Compound; Symmetry; Case; Functional; Remark; Result; measured
SrCoSi; P4/nmm; (100) surface, 7.7 Å film; mBEEF; -; computed energy band gap 0.0 eV; -
orthorhombic KNbO3; -; C at the O position (C_{O}) (6-fold site), 1/18 substitution; GGA-PBEsol; doubtful: differences from other cells or methods may come from unequal k-meshes, smearings or other settings; max. atomic spin moment ms 1.015 Bohr magnetons; -
TiPtS2Se2; Pm; neutral antisite Pt on the Se sublattice (Pt_{Se}) (next to 1 Pt and 2 Ti), 24 atoms per supercell; HSE; -; "computed maximum bandgap in the neighbourhood of the Fermi energy 1.110 eV; computed occupied-unoccupied gap 1.110 eV"; -
Zn3GaO4; I-42m; neutral antisite Zn on the Ga sublattice (Zn_{Ga}), 32 atoms per supercell; HSE; -; average DOS within approximately ±0.4 eV of the Fermi level 0.077 states/eV per atom; -
SrO3; Aea2; -; MACE-MPA-0+D3(BJ) (machine-learned potential); -; formation energy from the elements -1.7 eV/atom; -
L12 FePt3; Pm-3m; -; TM; not the ground state; "average DOS within approximately ±0.4 eV of the Fermi level 1.004 states/eV per atom; spin polarisation near the Fermi level -36.22 %; max. atomic spin moment ms 3.300 Bohr magnetons"; ordered moment = 3.3 μB (for Fe)
Ag2TcBr6; -; Zn at the Ag position (Zn_{Ag}) in a sheet, 1/8 substitution; HSE; doubtful: the cells may differ in a second way, such as a distortion that only some of them made, so their differences needn't come from the stated change; average DOS within approximately ±0.4 eV of the Fermi level 0.412 states/eV per atom; -
3R-CuGaO2; -; Cr at the Cu position (Cr_{Cu}), Cr doping level: 25%; HSE; -; "computed maximum bandgap in the neighbourhood of the Fermi energy 0.589 eV; computed occupied-unoccupied gap 0.589 eV; M_tot per cell 5 Bohr magnetons; max. atomic spin moment ms 4.020 Bohr magnetons"; undoped CuGaO2 (R-3m): band gap = 2.55 eV (powder, optical absorption)
LaBiTe; Pnma; Sr at the La position (Sr_{La}), 1/8 substitution; HSE; doubtful: it includes the strain energy of another functional's geometry; substitution energy 1.2 eV; -
BaMg3; Fm-3m; (110) surface, 11.0 Å film; LDA; -; vacuum work function 2.7 eV; -
Co2B; I4/mcm; Na substituting for Co, 1 in 16; r²SCAN; -; substitution energy 3.4 eV; -
Y2Ir3Ga; R-3m; neutral antisite Y on the Ga sublattice (Y_{Ga}), 48 atoms per supercell; r²SCAN; -; average DOS within approximately ±0.4 eV of the Fermi level 0.571 states/eV per atom; -